First-principles data

[GGA-PBE] Ga3In3P4As2 [P3m1, #156], antimony dopant on an arsenic site (Sb(As)) (next to 4 In), substitution level 1/6: lattice constant a = 4.111 Å, lattice constant c = 20.44 Å, mean distance from the doped site to its 4 nearest neighbours = 2.765 Å, change in volume per atom = 1.377 %
[rev-vdW-DF2] PtSn3Se8 [C2/m, #12], nanosheet, 2-layer slab: mean distance to the nearest neighbour = 2.613 Å, height between the outermost atoms = 9.171 Å, mean spacing of the layers = 5.885 Å
[HSE06@PBE] Mg3P2 [Pn-3m], (111) surface, 6.9 Å film: computed smallest direct gap = 2.110 eV [observed: bulk Mg3P2 (Ia-3): band gap = 1.6 eV (approximate value)]
[Stillinger-Weber (force field)] Cd2HgZn2Se4S [Cm]: shear modulus (Hill average) = 29.74 GPa, Young's modulus (Hill average) = 77.17 GPa, highest zone-centre vibration of the computed cell = 418.2 cm⁻¹, energy of mixing from Cd2HgZn2S5 and Cd2HgZn2Se5 in the Cm structure = 2.044 meV/atom
[LDA] zinc thioindate (ZnIn2S4) [Fd-3m, #227], magnesium dopant on an indium site (Mg(In)), 12.5% Mg doping (remark: doubtful): net spin moment of the cell = 0.331 μB, largest spin moment on one atom = 0.025 μB
[rev-vdW-DF2] lautite (CuAsS) [Pnma], Si substituting for As, 1 in 8 (remark: doubtful: it includes the strain energy of another functional's geometry): substitution energy = -0.36 eV
[MACE-MPA-0+D3(BJ) (machine-learned potential)] Mo4S3Se2Te3 [P3m1, #156], iron dopant on a molybdenum site (Fe(Mo)) (site 2 of 4), substitution level 1/12: substitution energy = 1.39 eV
[GGA-PBEsol] zircon-type yttrium(III) phosphate: density = 4.292 g/cm³, mean distance to the nearest neighbour = 1.673 Å, lattice constant a = 6.883 Å, lattice constant c = 6.006 Å, mean distance from Y to its 8 nearest neighbours = 2.332 Å [observed: density = 4.31 g/cm³, a = 6.885, c = 5.982 Å]
[HSE] Sn3S4Te2 [P3m1, #156]: computed band gap = 0.00 eV
[GGA-PBEsol] NiKPS4 [P42/mnm, #136], cesium dopant on a potassium site (Cs(K)), substitution level 1/4: lattice constant a = 8.287 Å, lattice constant c = 11.06 Å, mean distance from the doped site to its 8 nearest neighbours = 3.552 Å, change in volume per atom = 4.000 %
[LAK] B1 rubidium fluoride (remark: doubtful): hole mass (harmonic mean over directions) = 2.816 m_e
[GGA-PBE] ordered InP0.2As0.8 (100) [I-4m2, #119], film 8.7 angstroms in thickness: electron affinity = 4.11 eV
[GGA-PBE] ordered Si0.5Sn0.25Ge0.25 [Pm, #6]: volume = 24.8 Å³ per atom
[GGA-PBEsol] Ni2PtFe [Pmmm, #47] (remark: without LO-TO splitting): top optical phonon = 253 cm⁻¹
[HSE06@PBE] BaSnS2 [P21/c], (010) surface, 12.0 Å film: computed smallest direct gap = 2.508 eV [observed: bulk BaSnS2 (monoclinic, P21/c): band gap = 2.4 eV]
[GGA-PBE] indium(II) telluride (InTe) [P63/mmc, #194] (remark: doubtful): mean Fermi velocity = 6.967 10⁵ m/s
[GGA-PBEsol] W2MoSi6 [C2/m], (100) surface, 15.6 Å film: mean distance to the nearest neighbour = 2.562 Å, distance between the film's outermost nuclei = 14.19 Å, shortest distance between two atoms = 2.512 Å
[r²SCAN] RhCo [C2/m], (001) surface, 11.8 Å film: density of states within about 0.2 eV of the Fermi level = 0.993 states/eV per atom, spin polarisation near the Fermi level = -51.55 %, largest spin moment on one atom = 2.205 μB
[GGA-PBEsol] C15 Cu2Mg, neutral copper vacancy (V(Cu)), 24-site supercell: density of states within about 0.4 eV of the Fermi level = 0.371 states/eV per atom
[SCAN] α-SnSe [Pnma], sheet, 1 layer: ionization potential = 4.44 eV [observed: SnSe (orthorhombic (GeS-type, Pnma)): ionisation energy = 4.92 eV ((100) face, XPS secondary cut-off)]
[LDA] WNiSrBaO6 [F-43m, #216]: computed band gap = 0.55 eV
[LDA] Al [Fm-3m], (001) surface, 6.1 Å film (remark: doubtful): density of states within about 0.2 eV of the Fermi level = 0.400 states/eV per atom
[PBEsol+D3(BJ)] ordered GaTe0.5Se0.5 [P3m1, #156], nanosheet, 4-layer slab: computed smallest direct gap = 0.556 eV [observed: GaTe0.5Se0.5 (alloy, monoclinic, C2/m): band gap = 1.8 eV (nanostructure, photoluminescence)]
[GGA-PBE] delafossite silver indium oxide (10-10) [R-3m, #166], film 3.9 angstroms in thickness: mean distance to the nearest neighbour = 2.049 Å, distance between the film's outermost nuclei = 2.967 Å, shortest distance between two atoms = 1.955 Å